First-principles data

At the GGA-PBEsol level, the (11-20) face of Pb2CdSnTe4 (lead cadmium tin telluride) (R3m) (film 6.7 angstroms in thickness) shows an electron affinity of 4.35 eV.
At the PET-OMAD-S (machine-learned potential) level, the As_N defect in La6Sn2NO (Fm-3m) (sublattice concentration 1/4) shows a substitution energy of 2.23 eV.
According to AM05, NbCo4Ni intermetallic (F-43m) has a density of states within about 0.4 eV of the Fermi energy of 1.482 states/eV per atom, a spin polarisation of the electronic states near the Fermi level of -57.01 % and a maximum site-projected spin moment of 1.141 μB.
At the r²SCAN level, the (100) face of SrPtCuAs2 (strontium platinum copper arsenide) (P4/nmm) (film 8.7 angstroms in thickness) shows an E_vac − E_F of 3.93 eV.
According to r²SCAN, Fe substituting for Ru (site 3 of 6) in Ru6NiCu2Al5 (P4mm) (8.33% Fe) (remark: doubtful: the cells may be in different spin or electronic states, so their differences needn't come from the stated change) has a density of states within about 0.4 eV of the Fermi energy of 0.692 states/eV per atom and a net spin magnetic moment per cell of 9.578 μB.
According to GGA-PBEsol, a (010) thin film of WIrCo2 intermetallic (approximately 9 Å in thickness, {10-10}-oriented with respect to the parent hexagonal axes) has a density of states within about 0.2 eV of the Fermi energy of 1.157 states/eV per atom, a spin polarisation of the electronic states near the Fermi level of -2.02 % and a maximum site-projected spin moment of 0.427 μB.
According to r2SCAN+D3(BJ), a neutral H interstitial in H3CuZnO3Cl (P21/m) (36-atom cell) has a net spin magnetic moment per cell of 3 μB and a maximum site-projected spin moment of 0.673 μB.
At the r2SCAN+D3(BJ) level, a neutral Zr vacancy in ZrSn2Se6 (P-3m1) (36-atom cell) shows an average displacement of first-nearest-neighbor atoms away from the defect site of -0.120 Å and a maximum atomic displacement in the host lattice of 0.827 Å.
According to GGA-PBEsol, the Hg_B defect in cubic boron arsenide (sublattice concentration 1/16) (remark: doubtful) has a substitution energy of 3.14 eV.
According to r2SCAN+SOC, the (100) face of Pd7GaAs2 (palladium gallium arsenide) (I4/mmm) (film 5.9 angstroms in thickness) has an E_vac − E_F of 4.54 eV.
At the MACE-MPA-0 (machine-learned potential) level, the (11-20) face of CaHgO2 (calcium mercury oxide) (P6_3/mmc) (film 7.1 angstroms in thickness) shows a specific surface energy of 0.59 J/m^2.
At the HSE level, Zr2MoSi2 (P4/mbm) shows a density of states within about 0.4 eV of the Fermi energy of 0.287 states/eV per atom.
At the BLYP level, the (11-20) face of Pt2Zn4AlSi (platinum zinc aluminum silicide) (P-6m2) (film 8.4 angstroms in thickness) shows an E_vac − E_F of 4.01 eV.
At the PET-MAD-S 1.6 (machine-learned potential) level, the (001) face of barium metasilicate (P2_12_12_1) (film 6.2 angstroms in thickness) shows a specific surface energy of 0.52 J/m^2.
According to PET-OMat-S (machine-learned potential), the Se_B defect in Pt3B (platinum boride) (P6_322) (sublattice concentration 1/6) has a substitution energy of 1.74 eV.
At the r²SCAN level, Ba4SrIn6 (P-6m2) shows a density of states within about 0.4 eV of the Fermi energy of 0.650 states/eV per atom.
According to HSE, Te substituting for Ga in chalcopyrite CuGaSe2 (I-42d) (1 in 8) has a calculated widest DOS gap near the Fermi level E_F of 0.674 eV and a calculated energy of the lowest unoccupied state relative to the highest occupied state of 0.000 eV. In experiments on undoped CuGaSe2 (I-42d), the band gap is 1.7 eV (experimental value quoted from Samanta).
According to OFR2, the In_Al defect (site 3 of 3) in RuAl6 intermetallic (Cmcm) (sublattice concentration 1/24) has a density of states within about 0.4 eV of the Fermi energy of 0.278 states/eV per atom.
According to HSE, the (100) face of KAgSe (potassium silver selenide) (P4/nmm) (film 8.9 angstroms in thickness) has a calculated E_gap of 1.48 eV.
At the DFT-LDA level, the (11-20) face of CaHgI2 (calcium mercury iodide) (R-3m) (film 11.0 angstroms in thickness) shows an ionisation energy of 6.10 eV.
According to MS-B86bl, a substitutional vanadium impurity at the Mo site in strontium molybdate (P2_1/c) (sublattice concentration 1/4) has a net spin magnetic moment per cell of 1 μB and a maximum site-projected spin moment of 0.651 μB.
According to GGA-PBEsol, the (11-20) face of KNaCu2Te2 (potassium sodium copper telluride) (P-3m1) (film 11.0 angstroms in thickness) has a calculated E_gap of 1.24 eV.
At the GGA-PBEsol level, the (0001) surface of Ir2In3 (P-3m1) (22.0 Å film) shows a specific surface energy of 1.13 J/m^2.
According to r²SCAN, a neutral V vacancy (site 4 of 5) in V12Ga3Sn (Pmmm) (32-atom cell, from the pure elements) has an E_f of 1.94 eV.
According to WC, the (001) face of barium orthogermanate (I4/mmm) (film 6.5 angstroms in thickness) (remark: doubtful: it includes the strain energy of another functional's geometry) has a specific surface energy of 0.42 J/m^2.
At the r²SCAN level, the Co_Pt defect in PtIn6 intermetallic (P4/mmm) (sublattice concentration 1/4) shows a density of states within about 0.4 eV of the Fermi energy of 0.480 states/eV per atom.
According to r²SCAN, the Fe_Ge defect in GeCu2O4 (C2/c) (sublattice concentration 1/4) has a unit-cell parameter a of 7.910 Å, a lattice constant b of 7.897 Å, a unit-cell edge length c of 6.252 Å, a ⟨d_NN⟩ (dopant site, 4-fold coordination) of 1.841 Å and a ΔV_atom/V_atom of -0.648 %.
At the r²SCAN level, Ag substituting for Cu (site 1 of 2) in BeCu2SnTe4 (I-4) (1 in 8) shows a unit-cell parameter a of 6.065 Å, a unit-cell edge length c of 11.94 Å, a ⟨d_NN⟩ (dopant site, 4-fold coordination) of 2.744 Å and a ΔV_atom/V_atom of 1.432 %.
According to DFT-LDA, the (10-10) surface of HfTiN2 (P-3m1) (3.6 Å film) (remark: doubtful: it includes the strain energy of another functional's geometry) has a specific surface energy of 3.35 J/m^2.
At the r²SCAN level, Cu substituting for Pt in Cs2PtH4 (P42/mnm) (1 in 4) shows a substitution energy of 2.87 eV.
According to SevenNet-l3i5 (machine-learned potential), Co5Cu2 intermetallic (R-3m) has a wavenumber of the lowest-lying optical phonon at the Brillouin zone centre (negative if imaginary) of 53.43 cm-1.
According to PET-OMAD-S (machine-learned potential), BeNa2SnSe4 (I-42m) has a ΔH_f of -0.69 eV per atom.